Computed values

crystal	symmetry	system	functional	result	experimental value
Ni₃Sb	I4/mmm, #139	-	DFT (r2SCAN)	site magnetic moment (max.) 0.20 Bohr magnetons; saturation magnetisation μ_0M_s 0.00 T; spin polarization ratio at the Fermi energy (absolute value) 4 %	-
chalcopyrite zinc germanium arsenide	-	temperature: 300, mass of: Zn, mass: 24.3	Boltzmann equation in the hybrid HSE06, with Zn's mass set to 24.3	off-diagonal share of the phonon thermal conductivity at 300 K in an HSE06 BTE calculation with the mass of one atomic species changed 0.55 %; four-phonon scattering fraction for heat-carrying phonons at 300 K (BTE, HSE06, one element's mass changed) 9.0 %; median mean free path for heat conduction at 300 K from the phonon Boltzmann equation with HSE06 and a modified mass for one element 334.8 nm; a-axis phonon thermal conductivity κph at T = 300 K from HSE06 Boltzmann transport with one element's mass artificially changed 29.15 W/m·K; BTE-calculated LTC along the b axis at 300 K using the HSE06 hybrid functional with one element assigned a different mass 29.15 W/m·K; κ_lat,c (300 K, BTE, HSE06, mass substitution on one element) 31.46 W/m·K	-
ZnNi₂Ta	Fm-3m, #225	-	Meep, on r²SCAN	WGP extinction ratio at 365 nm 42.2 dB; WGP transmission T (λ = 365 nm) 62 %	-
RuCo₃B₅	Cmcm, #63	pair: Co Ru	a learned potential, in random cells that it relaxed and DFT didn't	E_ord (MLIP energies, cells relaxed with the MLIP and not DFT) 14 meV atom⁻¹	-
In₄CaSe₇	C2, #5	(001) face	DFT (r2SCAN)	surface energy γ 0.41 J/m²	-
NaPb2Mn2V3O12	C2/c	-	r²SCAN+U	K0 82 GPa	-
Fe₁₀Ta₇HfSb₈	R3m, #160	double counting: fixed, bands: r2scan, kelvin: 600	r²SCAN+DMFT at 600 K with a fixed double counting	change in resistivity ρ on lowering the assumed scattering rate from Γ to Γ/10 15 %; electronic thermal conductivity κe in the paramagnetic state at 600 K from DMFT 0.3 W/m·K	-
BaZnOSe	R3m	-	rev-vdW-DF2	formation energy from the elements -1.84 eV/atom	-
Li₃B₅O₁₀H₂	P4₁2₁2, #92	-	DFT (r2SCAN)	theoretical electronic band gap 6.61 eV	-
InCu₃S₄	I-42m, #121	-	DFT (r2SCAN)	shear modulus 21 GPa; Young's modulus (Y) 58 GPa	-
MoSnO₂F₆	Amm2, #38	-	r²SCAN+U+rVV10	theoretical electronic band gap 4.14 eV	-
In₆Hg₃P₅S₄	I-4m2, #119	-	Meep, on r²SCAN+rVV10	dense-line contrast of the mask 93.9 %; two-pitch best-focus delta of the mask 7.5 nm	-
Ac₂Ge₂O₇	P2₁2₁2₁, #19	-	DFT (r2SCAN)	K0 83 GPa	-
Mn4GeSi3	Pm	-	DFT (r2SCAN)	formation energy from the elements -0.18 eV/atom	-
Na4AgAlTe4	Pbca	temperature: 300	r²SCAN+rVV10	four-phonon scattering fraction for heat-carrying modes at 300 K from the Boltzmann transport equation with r2SCAN 16.1 %; phonon MFP at 50% of cumulative κL at 300 K from the Boltzmann transport equation with r2SCAN 13.6 nm	-
CsAu2Zn	R-3m	spin-orbit: if heavy	the Boltzmann equation for a metal (on r²SCAN's electron-phonon coupling, with PBEsol's spin-orbit correction)	intrinsic (phonon-limited) resistivity ρe-ph at T = 300 K (r²SCAN plus SOC correction, if any) 25.92 μΩ-cm; electron-phonon resistivity at 300 K along the direction of highest conductivity 17.88 μΩ-cm; ρ_max/ρ_min over crystal directions 14.44; r2SCAN electron mean free path at 300 K, including any spin-orbit correction 8.6 nm; Drude relaxation time at 300 K (r2SCAN, with any spin-orbit correction) 9.1 fs; r2SCAN resistivity of a square wire of width 8 nm at 300 K, including any spin-orbit correction 29.5 μΩ-cm	-
Al₂MgAs₂S	Cmc2₁, #36	-	hybrid DFT (HSE06)	average volume per atom 22.9 Å³ per atom	-
TiAl₆BaO₁₂	R-3, #148	temperature: 300	Boltzmann equation in PET-MAD, on a structure that the potential relaxed and DFT didn't	relative coherence contribution to the lattice thermal conductivity at 300 K (BTE, machine-learned potential) 14.78 %; four-phonon scattering rate normalized to the total rate for heat-carrying phonons at 300 K (BTE with MLP force constants) 5.4 %; phonon MFP at 50% of cumulative κL at 300 K from the Boltzmann transport equation with an MLIP 15.9 nm; MLIP lattice thermal conductivity in the a direction at 300 K from the phonon BTE 6.12 W/m·K; κL along b at 300 K (BTE, MLIP) 6.12 W/m·K; phonon thermal conductivity along the c axis at 300 K from the BTE with an ML potential 6.07 W/m·K	-
CdZnIn4Sn2As8	P-4	-	rev-vdW-DF2	magnetization M 0.00 Bohr magnetons per atom	-
Mo₂VC₂	R-3m, #166	-	DFT (r2SCAN)	relative width of the superconducting gap distribution on the Fermi surface in r2SCAN, with any spin-orbit coupling correction 50 %; London magnetic penetration depth of the defect-free crystal (r2SCAN plus any SOC correction) 50 nm; ξ_clean (r²SCAN, incl. spin-orbit coupling correction, if any) 59 nm; λ × mean-squared phonon energy from r2SCAN (SOC correction included, if any) 862 meV²; logarithmically averaged phonon energy ħω_log 25.3 meV	-
kesterite copper zinc silicon sulfide	-	-	an optimally tuned hybrid (PBE-based)	tuned short-range Hartree–Fock exchange fraction 25.4 %; spread of the Wannier function used for tuning 3.65 Å²	-
tetragonal zirconium oxysulfide	-	-	hybrid DFT (HSE06)	average volume per atom 13.6 Å³ per atom	ZrOS (P213): volume = 15.40 Å³/atom (diffraction)
Ti9Si7	I-42m	-	DFT-PBEsol	K0 154 GPa	-
PtIrBa₆	R3, #146	-	r²SCAN with the coupling to phonons	r2SCAN Sommerfeld coefficient 17.06 mJ/(mol K²)	-